Rh$_{2}$AlSi$_{2}$ (P-3m1)
functional: GGA-PBEsol
elastic modulus C$_{33}$: 364.5 GPa
elastic modulus C$_{44}$: 43.29 GPa
ν (Hill average): 0.345
longitudinal sound speed in the polycrystalline material: 6.309 km/s
v$_{t}$ (polycrystal): 3.072 km/s
Θ$_{D}$ (elastic): 422.9 K

Cd3SnSeTe3 (P4/mmm)
functional: GGA-PBEsol
elastic modulus C$_{33}$: 113.6 GPa
elastic modulus C$_{44}$: 20.14 GPa
ν (Hill average): 0.310
longitudinal sound speed in the polycrystalline material: 3.510 km/s
v$_{t}$ (polycrystal): 1.842 km/s
Θ$_{D}$ (elastic): 204.9 K

FeTaCSe$_{2}$ (P3m1)
functional: HSE06+D3(BJ)
elastic modulus C$_{33}$: 92.81 GPa
elastic modulus C$_{44}$: 32.18 GPa
ν (Hill average): 0.249

Sc$_{2}$GeO (P6$_{3}$/mmc)
functional: HSE
elastic modulus C$_{33}$: 248.3 GPa
elastic modulus C$_{44}$: 94.88 GPa
ν (Hill average): 0.236
longitudinal sound speed in the polycrystalline material: 6.900 km/s
v$_{t}$ (polycrystal): 4.053 km/s
Θ$_{D}$ (elastic): 543.6 K

Ni4SiAs3 (P-6m2)
functional: GGA-PBEsol
elastic modulus C$_{33}$: 253.5 GPa
elastic modulus C$_{44}$: 82.66 GPa
ν (Hill average): 0.342
longitudinal sound speed in the polycrystalline material: 5.639 km/s
v$_{t}$ (polycrystal): 2.760 km/s
Θ$_{D}$ (elastic): 388.1 K

ScCu$_{2}$GaO$_{4}$ (P-3m1)
functional: GGA-PBEsol
elastic modulus C$_{33}$: 441.0 GPa
elastic modulus C$_{44}$: 24.39 GPa
ν (Hill average): 0.350
longitudinal sound speed in the polycrystalline material: 6.427 km/s
v$_{t}$ (polycrystal): 3.089 km/s
Θ$_{D}$ (elastic): 455.1 K

Hf$_{2}$TiSnC$_{4}$ (P3m1)
functional: GGA-PBEsol
elastic modulus C$_{33}$: 174.8 GPa
elastic modulus C$_{44}$: 51.94 GPa
ν (Hill average): 0.357
longitudinal sound speed in the polycrystalline material: 5.186 km/s
v$_{t}$ (polycrystal): 2.442 km/s
Θ$_{D}$ (elastic): 333.0 K

Zr$_{2}$PdBi$_{3}$ (P-4m2)
functional: GGA-PBEsol
elastic modulus C$_{33}$: 151.2 GPa
elastic modulus C$_{44}$: 19.52 GPa
ν (Hill average): 0.362
longitudinal sound speed in the polycrystalline material: 3.558 km/s
v$_{t}$ (polycrystal): 1.657 km/s
Θ$_{D}$ (elastic): 193.9 K

ZrTi$_{4}$VN$_{6}$ (R3)
functional: GGA-PBEsol
elastic modulus C$_{33}$: 636.0 GPa
elastic modulus C$_{44}$: 100.3 GPa
ν (Hill average): 0.275
longitudinal sound speed in the polycrystalline material: 9.094 km/s
v$_{t}$ (polycrystal): 5.063 km/s
Θ$_{D}$ (elastic): 790.6 K

hcp Ti
functional: GGA-PBEsol
elastic modulus C$_{33}$: 200.1 GPa
elastic modulus C$_{44}$: 41.86 GPa
ν (Hill average): 0.332
longitudinal sound speed in the polycrystalline material: 6.133 km/s
v$_{t}$ (polycrystal): 3.077 km/s
Θ$_{D}$ (elastic): 402.6 K
expt.: C33 = 180.7 GPa (single crystal), C44 = 47 GPa (hcp alpha, single crystal, ultrasonic), Poisson's ratio = 0.34 (hcp), longitudinal speed of sound = 6100 m/s (typical value), transverse speed of sound = 3.1 km/s, Debye temperature = 420 K (hcp, determined near 4 K)

YZrCu$_{2}$Ga$_{2}$ (P-6m2)
functional: GGA-PBEsol
elastic modulus C$_{33}$: 126.8 GPa
elastic modulus C$_{44}$: 59.37 GPa
ν (Hill average): 0.263
longitudinal sound speed in the polycrystalline material: 5.101 km/s
v$_{t}$ (polycrystal): 2.894 km/s
Θ$_{D}$ (elastic): 369.6 K

CdAlSbSe (R3m)
functional: CAM-B3LYP
elastic modulus C$_{33}$: 110.3 GPa
elastic modulus C$_{44}$: 24.76 GPa
ν (Hill average): 0.279
longitudinal sound speed in the polycrystalline material: 4.365 km/s
v$_{t}$ (polycrystal): 2.417 km/s
Θ$_{D}$ (elastic): 260.9 K

Ti$_{4}$IrPt (P4/mmm)
functional: GGA-PBEsol
elastic modulus C$_{33}$: 241.2 GPa
elastic modulus C$_{44}$: 117.0 GPa
intraband plasma frequency ω$_{p}$ (isotropic average): 4.320 eV
intraband plasma energy for polarisation parallel to the basal plane: 4.619 eV
unscreened plasma frequency along c: 3.648 eV
(ρλ)_avg over directions: 12.37 10⁻¹⁶ Ω m²

Cu$_{5}$Si (P-62m)
functional: GGA-PBEsol
elastic modulus C$_{33}$: 300.2 GPa
elastic modulus C$_{44}$: 57.10 GPa
ν (Hill average): 0.361
longitudinal sound speed in the polycrystalline material: 5.353 km/s
v$_{t}$ (polycrystal): 2.495 km/s
Θ$_{D}$ (elastic): 371.4 K

CaAl$_{2}$TiO$_{6}$ (R3)
functional: GGA-PBEsol
elastic modulus C$_{33}$: 287.8 GPa
elastic modulus C$_{44}$: 83.69 GPa
ν (Hill average): 0.282
longitudinal sound speed in the polycrystalline material: 8.819 km/s
v$_{t}$ (polycrystal): 4.861 km/s
Θ$_{D}$ (elastic): 753.0 K

Y$_{3}$Ag$_{2}$Ga (P4/mmm)
functional: GGA-PBEsol
elastic modulus C$_{33}$: 105.7 GPa
elastic modulus C$_{44}$: 41.28 GPa
ν (Hill average): 0.310
longitudinal sound speed in the polycrystalline material: 4.173 km/s
v$_{t}$ (polycrystal): 2.188 km/s
Θ$_{D}$ (elastic): 257.5 K

beta-BaHfP$_{2}$O$_{8}$
functional: GGA-PBEsol
elastic modulus C$_{33}$: 82.39 GPa
elastic modulus C$_{44}$: 43.15 GPa
ν (Hill average): 0.250
longitudinal sound speed in the polycrystalline material: 5.205 km/s
v$_{t}$ (polycrystal): 3.003 km/s
Θ$_{D}$ (elastic): 403.6 K

LaIrGe$_{2}$Sn (I4mm)
functional: GGA-PBEsol
elastic modulus C$_{33}$: 162.7 GPa
elastic modulus C$_{44}$: 30.32 GPa
ν (Hill average): 0.337
longitudinal sound speed in the polycrystalline material: 4.148 km/s
v$_{t}$ (polycrystal): 2.058 km/s
Θ$_{D}$ (elastic): 248.1 K

Mg$_{2}$B (P-3m1)
functional: GGA-PBEsol
elastic modulus C$_{33}$: 101.4 GPa
elastic modulus C$_{44}$: 22.17 GPa
ν (Hill average): 0.232
longitudinal sound speed in the polycrystalline material: 7.662 km/s
v$_{t}$ (polycrystal): 4.525 km/s
Θ$_{D}$ (elastic): 595.5 K

CoIr$_{3}$Sb$_{4}$TeSe$_{3}$ (R3)
functional: GGA-PBEsol
elastic modulus C$_{33}$: 221.6 GPa
elastic modulus C$_{44}$: 92.10 GPa
largest normal-mode wavenumber at the simulation cell's Brillouin-zone center: 244.1 1/cm
mixing energy relative to Ir$_{4}$Sb$_{4}$TeSe$_{3}$ and Co$_{4}$Sb$_{4}$TeSe$_{3}$ in the R3 structure: 21.73 meV atom⁻¹
ν (Hill average): 0.250
longitudinal sound speed in the polycrystalline material: 4.852 km/s

K$_{2}$CaPbBr$_{6}$ (R3)
functional: LC-ωPBE+SOC
elastic modulus C$_{33}$: 22.46 GPa
elastic modulus C$_{44}$: 9.45 GPa
ν (Hill average): 0.343
longitudinal sound speed in the polycrystalline material: 2.865 km/s
v$_{t}$ (polycrystal): 1.401 km/s
Θ$_{D}$ (elastic): 141.0 K

HfZr$_{2}$B$_{6}$ (P6/mmm)
functional: GGA-PBEsol
elastic modulus C$_{33}$: 458.8 GPa
elastic modulus C$_{44}$: 272.2 GPa
ν (Hill average): 0.131
longitudinal sound speed in the polycrystalline material: 8.621 km/s
v$_{t}$ (polycrystal): 5.620 km/s
Θ$_{D}$ (elastic): 852.4 K

NbWGeC3 (P3m1)
functional: HSE
elastic modulus C$_{33}$: 429.9 GPa
elastic modulus C$_{44}$: 53.09 GPa
ν (Hill average): 0.324
longitudinal sound speed in the polycrystalline material: 6.393 km/s
v$_{t}$ (polycrystal): 3.264 km/s
Θ$_{D}$ (elastic): 464.9 K

Ti3Zn2Al (P4/mmm)
functional: GGA-PBEsol
elastic modulus C$_{33}$: 159.6 GPa
elastic modulus C$_{44}$: 111.8 GPa
ν (Hill average): 0.312

KLaS$_{2}$ (P6$_{3}$/mmc)
functional: LDA
elastic modulus C$_{33}$: 65.28 GPa
elastic modulus C$_{44}$: 22.57 GPa
ν (Hill average): 0.265
longitudinal sound speed in the polycrystalline material: 4.589 km/s
v$_{t}$ (polycrystal): 2.595 km/s
Θ$_{D}$ (elastic): 285.5 K

CaGaAlS$_{4}$ (P4/nbm)
functional: CAM-B3LYP
elastic modulus C$_{33}$: 137.3 GPa
elastic modulus C$_{44}$: 22.71 GPa
ν (Hill average): 0.261
longitudinal sound speed in the polycrystalline material: 5.083 km/s
v$_{t}$ (polycrystal): 2.892 km/s
Θ$_{D}$ (elastic): 338.2 K

Ti$_{2}$VMo$_{2}$ (R-3m)
functional: HISS
elastic modulus C$_{33}$: 302.0 GPa
elastic modulus C$_{44}$: 71.00 GPa
ν (Hill average): 0.357
longitudinal sound speed in the polycrystalline material: 6.148 km/s
v$_{t}$ (polycrystal): 2.900 km/s
Θ$_{D}$ (elastic): 391.7 K

Ta$_{4}$SbC$_{2}$As (P-6m2)
functional: GGA-PBEsol
elastic modulus C$_{33}$: 359.0 GPa
elastic modulus C$_{44}$: 132.0 GPa
ν (Hill average): 0.279
longitudinal sound speed in the polycrystalline material: 5.220 km/s
v$_{t}$ (polycrystal): 2.889 km/s
Θ$_{D}$ (elastic): 391.2 K

Ca$_{4}$Cd (I4/m)
functional: LDA
elastic modulus C$_{33}$: 39.43 GPa
elastic modulus C$_{44}$: 18.07 GPa
ν (Hill average): 0.299
longitudinal sound speed in the polycrystalline material: 3.706 km/s
v$_{t}$ (polycrystal): 1.983 km/s
Θ$_{D}$ (elastic): 203.5 K

HfZr2TiN4 (P-6m2)
functional: GGA-PBEsol
elastic modulus C$_{33}$: 574.9 GPa
elastic modulus C$_{44}$: 113.9 GPa
ν (Hill average): 0.257
longitudinal sound speed in the polycrystalline material: 7.424 km/s
v$_{t}$ (polycrystal): 4.246 km/s
Θ$_{D}$ (elastic): 629.9 K

RhCu$_{2}$Zn$_{4}$ (I4/mmm)
functional: GGA-PBEsol
elastic modulus C$_{33}$: 172.2 GPa
elastic modulus C$_{44}$: 86.91 GPa
ν (Hill average): 0.303
longitudinal sound speed in the polycrystalline material: 5.078 km/s
v$_{t}$ (polycrystal): 2.697 km/s
Θ$_{D}$ (elastic): 372.2 K

Ca$_{3}$Zn (P-6m2)
functional: HSE
elastic modulus C$_{33}$: 40.29 GPa
elastic modulus C$_{44}$: 9.41 GPa
ν (Hill average): 0.362
longitudinal sound speed in the polycrystalline material: 3.626 km/s
v$_{t}$ (polycrystal): 1.688 km/s
Θ$_{D}$ (elastic): 169.6 K